DFT results

Within revTPSS, SrIr₂Si₂ in I4/mmm, no. 139 is found to have an atomic volume of 17.4 Å³/atom.
Within r2SCAN meta-GGA, Fe3GaN in R-3m is found to have an atomic volume of 11.1 Å³/atom.
Within r2SCAN+U, LiNi₃O₄ in C2/m, no. 12 is found to have an atomic volume of 8.8 Å³/atom.
seligmannite (PbCuAsS₃) was studied in r2SCAN+rVV10, where its atomic volume equals 22.4 Å³/atom. Experimentally, it has a volume of 22.49 Å³/atom (diffraction).
Within r2SCAN meta-GGA, B2 ScRu in Pm-3m is found to have an atomic volume of 16.3 Å³/atom. In experiments on ScRu (Pm-3m), the volume is 16.43 Å³/atom (diffraction).
Within r2SCAN+rVV10, RbScP₄O₁₂ in C2/c, no. 15 is found to have an atomic volume of 12.2 Å³/atom.
Within r2SCAN meta-GGA, omega-IrCu₂Al₇ is found to have an atomic volume of 15.1 Å³/atom.
Within r2SCAN meta-GGA, IrCu₃ in R3̄m, no. 166 is found to have an atomic volume of 12.4 Å³/atom.
Within r2SCAN meta-GGA, Gd₃Pd₄Si₄ in Immm, no. 71 is found to have an atomic volume of 18.9 Å³/atom.
Within HSE06 hybrid DFT, Sr₉Sn₃N₂ in P3̄m1, no. 164 is found to have an atomic volume of 31.4 Å³/atom.
Nb₆Zn₇ in R3̄m, no. 166 was studied in r2SCAN meta-GGA, where its atomic volume equals 15.4 Å³/atom.
CaSiAs₂ in I4̄2d, no. 122 was studied in HSE06 hybrid DFT, where its atomic volume equals 24.2 Å³/atom.